crystal; space group; system; measured; method; remark; result
ordered Hf0.5Ti0.5Cl4; P2; Zr_Ti center, 1 out of 4; -; PET-OMat-S+D3(BJ) (machine-learned potential); -; energy of substitution -1.3 eV
ZrMoSe2Te2; P3m1; Bi_Se center (next to 3 Zr), 1 out of 8; -; rev-vdW-DF2; -; energy of substitution 2.3 eV
CdHgS2; R3m; (11-20) surface, 8.3 Å film; -; PET-MAD-S 1.6 (machine-learned potential); -; specific surface energy 0.3 J m⁻²
AgCuAu2Sn2; Immm; -; -; PET-MAD-S 1.6 (machine-learned potential); without LO-TO splitting; highest optical phonon frequency at Γ 146 cm^-1
WMoTe4; Cm; sheet, 1 layer; -; BLYP; -; calculated energy gap 1.1 eV
W3VS8; P-6m2; -; -; DFT (LDA); -; "electronic density of states near the Fermi level (within about 0.4 eV) 0.209 states/eV per atom; maximum local spin moment 0.000 μ_B"
Au; Fm-3m; (001) surface, 6.2 Å film; Au (Fm-3m): mean surface energy = 1.41 J/m² (near melting point); DFT-r2SCAN; doubtful: it includes the strain energy of another functional's geometry; specific surface energy 1.1 J m⁻²
rocksalt NaCl; -; -; shear modulus = 14.7 GPa (halite, 298 K), Young's modulus = 38 GPa (cubic, polycrystal, 293 K), C11 = 48.7 GPa (cubic, single crystal, 298 K), C12 = 12.9 GPa (cubic, 298 K), C44 = 12.8 GPa (halite, single crystal, 298 K); DFT-PBEsol; -; "Voigt–Reuss–Hill shear modulus 15.62 GPa; VRH Young's modulus 39.27 GPa; C11 57.66 GPa; C12 11.55 GPa; C44 11.99 GPa; max. Γ phonon freq. (computed cell) 193.7 cm^-1"
CoNiGeSi; Pmc21; -; -; DFT-PBE; -; electronic density of states near the Fermi level (within about 0.2 eV) 0.352 states/eV per atom
ordered Ge0.625Si0.375; P3m1; neutral V_Si center (site 1 of 3), 32-atom supercell; -; DFT-PBEsol; -; "average displacement of first-nearest-neighbor atoms away from the defect site -0.259 Å; maximum change in position of a host atom 0.576 Å"
Si4C3Sn; P3m1; -; -; GFN1-xTB (tight binding); -; "electronic density of states near the Fermi level (within about 0.4 eV) 0.167 states/eV per atom; Voigt–Reuss–Hill shear modulus 63.67 GPa; VRH Young's modulus 165.3 GPa; C11 216.0 GPa; C12 75.30 GPa; C13 95.39 GPa"
cubic AlSb; -; (110)-oriented surface, thickness t = 6.6 Å; electron affinity = 3.65 eV (single crystal, (110) face, photoelectric threshold minus gap); PW91; -; electron affinity 4.9 eV
alpha-Sn; Fd-3m; (110) surface, 7.0 Å film, hydrogen-capped; -; DFT-PBE; -; surface energy γ relative to the bulk crystal and gas-phase H2 0.445 J m⁻²
SnWTe4; P-6m2; Sb_Te center (next to 3 W), Sb doping level: 25%; -; DFT (LDA); -; electronic density of states near the Fermi level (within about 0.4 eV) 0.668 states/eV per atom
Si3GeSn2; Imm2; -; -; DFT-PBEsol; -; "lattice constant a 4.084 Å; lattice constant b 4.140 Å; lattice constant c 17.62 Å; mass density 4.394 g cm⁻³; mean nearest-neighbour distance 2.473 Å; shortest distance between non-H atoms 2.406 Å"
2H delafossite CuInO2; -; (11-20)-oriented surface, thickness t = 5.0 Å; -; PBE+D4; doubtful: it includes the strain energy of another functional's geometry; specific surface energy 1.1 J m⁻²
rocksalt MgO; -; (001)-oriented surface, thickness t = 10.5 Å; MgO (Fm-3m): electron affinity = 1.2 eV; PBE+D2; -; electron affinity 1.6 eV
ordered Cd0.5Hg0.5S0.5Te0.5; P3m1; (11-20)-oriented surface, thickness t = 8.9 Å; -; r2SCAN+D4; -; electron affinity 4.4 eV
TiNbC2; P4/mmm; (110) surface, 8.8 Å film; -; DFT-PBEsol; -; "mean nearest-neighbour distance 2.118 Å; vertical distance between the film's topmost and bottommost nuclei 6.664 Å; minimum atomic pair distance r_min 2.041 Å"
ordered Cs0.25Rb0.75H; Pm-3m; -; -; optB88-vdW; -; "Voigt–Reuss–Hill shear modulus 9.29 GPa; VRH Young's modulus 22.35 GPa; alloy formation enthalpy from the Fm-3m parent compounds RbH and CsH 11.65 meV/atom; Poisson's ratio (Voigt–Reuss–Hill average) 0.203; longitudinal sound velocity v_l (polycrystalline) 2.927 km s⁻¹; shear sound speed (polycrystalline) 1.787 km s⁻¹"
Cu2O; Pn-3m; (111)-oriented surface, thickness t = 9.8 Å; Cu2O (Pn-3m): electron affinity = 3.1 eV (approximate value); PBE+D3; -; electron affinity 4.3 eV
CdBiS2Br; C2/m; -; a = 12.977 Å (293.15 K, X-ray diffraction, on the paper's own axes); DFT-r2SCAN; -; "lattice constant a 13.08 Å; lattice constant b 4.031 Å; lattice constant c 9.655 Å; mass density 6.076 g cm⁻³; mean nearest-neighbour distance 2.650 Å; angle between the a and c axes of the conventional cell 91.53 °"
Ge3SeS5; C2; -; -; DFT-PBE; -; electron band mass 0.40 m₀
ordered Hf0.5Zr0.5Cl4; P2; -; -; PET-MAD-S 1.6+D3(BJ) (machine-learned potential); -; average volume per atom 27 Å³ per atom